formula, symmetry, system, theory, remark, result, measured
6H-silicon carbide, -, "initial symmetry P63mc, configuration 2", PBEsol, doubtful: it includes the strain energy of another functional's geometry, energy relative to the P63mc (form 1) structure 0.14 meV/atom, -
B2 nickel monosilicide, -, -, PBEsol, -, density of states within about 0.2 eV of the Fermi level 0.286 states/eV per atom; mean Fermi velocity 6.875 10⁵ m/s, -
monoclinic Nb₃Zr₂C₂N₃, Cm, -, PBEsol, -, shortest distance from C to its first shell of neighbours 2.155 Å; longest distance from C to its first shell of neighbours 2.274 Å, -
SnGeBi₄Te₈, -, two-dimensional (2D) nanosheet, PW91, -, hole mass (harmonic mean over directions) 0.548 m_e, -
tetragonal Ni₂SrAs₂, I4/mmm, ε_biax = +2.4% in the (001) plane, RPBE, -, computed band gap 0.00 eV, "unstrained Ni2SrAs2 (I4/mmm): band gap 0 eV (a metal, no gap)"
orthorhombic Ni₄PtMnFe₂, Pmm2, -, optB88-vdW, not the ground state; doubtful: it includes the strain energy of another functional's geometry, formation energy -0.06 eV per atom, -
Ga2SeS, -, sheet, HSE06@PBE, -, computed band gap 2.87 eV, -
Be3Zn3S4Se2, Cm, -, PET-OMAD-S (machine-learned potential), -, volume 17.6 Å³ per atom, -